NpCuSbO in P4/nmm, tetragonal, under +1.8% shear between [110] and [001] / DFT-HSE06 / maximum atom-resolved spin moment 3.383 Bohr magnetons
CaNi2Pd2Al6 in Amm2 / DFT-HSE06 / calculated band gap 0.0 eV
C₂₀H₈N₂S₄ in P2₁, monoclinic, external pressure of 1.5 GPa / HSE06+D3(BJ) (remark: doubtful) / hole effective mass mh* harmonically averaged over directions 1.604 m_0
alpha-tellurium dioxide in P4₁2₁2, tetragonal, -1% strain applied along the [001] axis / DFT-r2SCAN / V/N 15 Å³/atom [experiment: unstrained TeO2 (P41212): volume 14.70 Å³/atom (diffraction)]
Cu₆Ga in R-3m, rhombohedral / HISS+SOC / calculated band gap 0.0 eV
AlSiO₃ in P-31m, trigonal, +1% strain applied along the [1-100] axis / DFT-PBEsol (remark: doubtful) / CBM effective mass 1.06 m_0
Ba₂Mg₂As₂O in I4/mmm, tetragonal / DFT (LDA) (remark: doubtful: it includes the strain energy of another functional's geometry) / ΔHf -1.7 eV per atom
Sc₄LiCu₂Zn in R-3m, rhombohedral / DFT-r2SCAN / B0 74 GPa
BaCuZnGe₂ in I-4m2, tetragonal / optB88-vdW / mean density of states in a window of roughly ±0.2 eV centred on EF 0.328 states/eV per atom
Rb2In2As2O in C2/m / DFT-PBEsol / calculated direct band gap 0.786 eV
delafossite LaCuO2 in R-3m, +1.6% biaxial strain in the (10-10) plane / DFT-PBEsol (remark: doubtful) / hole effective mass mh* harmonically averaged over directions 2.046 m_0
Sn2Pt3S5Se5 in P3m1, at 8 GPa / DFT (LDA) / mean density of states in a window of roughly ±0.4 eV centred on EF 0.199 states/eV per atom
Ruddlesden-Popper Ba₂ZrO₄ in I4/mmm, tetragonal / WC / energy at which optical absorption first reaches 10 per micrometre 4.184 eV / reflectance at 589 nm 14.88 % / index of refraction n for 589 nm light 2.256 / extinction coefficient k at 589 nm 0.000 / index of refraction n for 193 nm light 2.127 / extinction coefficient k at 193 nm 1.097
ThCuNO in P4/nmm / DFT-r2SCAN / energy at which optical absorption first reaches 10 per micrometre 2.701 eV / reflectance at 589 nm 27.64 % / index of refraction n for 589 nm light 3.197 / extinction coefficient k at 589 nm 0.239 / index of refraction n for 193 nm light 2.188 / extinction coefficient k at 193 nm 1.982
KHgCl3 in Pm-3m / DFT (LDA) / ΔHf -1.3 eV per atom [experiment: KHgCl3 (phase not stated): formation enthalpy -671.1 kJ/mol]
BaCoRhP2 in I-4m2 / DFT-PBEsol (remark: without LO-TO splitting) / highest optical phonon frequency at Γ 386 cm^-1
MgLi₂SiTe₄ in I-42m, tetragonal / DFT-PBEsol (remark: doubtful) / hole effective mass mh* harmonically averaged over directions 0.996 m_0
K4NaLiB2P4 in Cm, at 2 GPa / DFT (LDA) / CBM effective mass 0.85 m_0
antiperovskite La3InN in Pm-3m, +3% biaxial strain in the (001) plane / DFT-PBEsol / wavenumber of the lowest-lying optical phonon at the Brillouin zone centre (negative if imaginary) 73.15 cm^-1
Ba₂LaSbO₆ in R-3, rhombohedral / rSCAN / CBM effective mass 0.66 m_0
Co₂Pt₇ in Fmmm, orthorhombic / WC / total magnetic moment per atom 0.7 μ_B/atom
Zr₄PbC₂Se in P-6m2, hexagonal, using the Zr₄SnC₂Se cell parameters / DFT (LDA) / mean density of states in a window of roughly ±0.2 eV centred on EF 0.360 states/eV per atom
CO₂ (carbon dioxide) in P4₂/mnm, tetragonal / v2-sregTM (remark: doubtful) / hole effective mass mh* harmonically averaged over directions 3.033 m_0
RuCo₂NiAl₄ in P4/mmm, tetragonal / DFT-HSE06 / calculated band gap 0.0 eV
Ti3Mo2C2N3 in R3m, at 4 GPa / DFT-r2SCAN / V/N 10 Å³/atom
TaVAl₆ in P4/mmm, tetragonal / BEEF-vdW / calculated band gap 0.0 eV
Ba₃YZn₄ in P4/mmm, tetragonal / PBEsol+SOC / mean density of states in a window of roughly ±0.2 eV centred on EF 0.777 states/eV per atom
Na2H4GaO4Cl in P4/nmm / MACE-MPA-0+D3(BJ) (machine-learned potential) / ΔHf -1.6 eV per atom
B2Al4N3As3 in Cm / DFT-PBEsol / ΔHf -0.3 eV per atom
Ag₂ZnGa₂S₅ in Cm, monoclinic, -1% equibiaxial strain in (001) / PET-MAD-S 1.6 (machine-learned potential) / strain-induced change in total energy 1.073 meV atom⁻¹ / average in-plane normal stress (+ tensile, − compressive) -0.810 GPa
Mg₂SnSiN₄ in I-4, tetragonal, -2% strain applied along the [001] axis / DFT-PBEsol / cell parameter a 4.749 angstrom / unit-cell parameter c 8.622 angstrom / ρ_calc 4.294 g/cc / mean nearest-neighbor separation 1.884 angstrom / minimum first-shell coordination distance d_min of Mg 2.072 angstrom / maximum first-shell Mg–neighbour separation r_max 2.119 angstrom
cubic barium titanate in Pm-3m, cubic, external pressure of 4 GPa / DFT-r2SCAN / calculated direct band gap 2.332 eV [experiment: BaTiO3 (Pm-3m) at ambient pressure: band gap 3.41 eV (thermal gap from high-temperature equilibrium conductivity (above 600 C), conductivity minimum vs PO2)]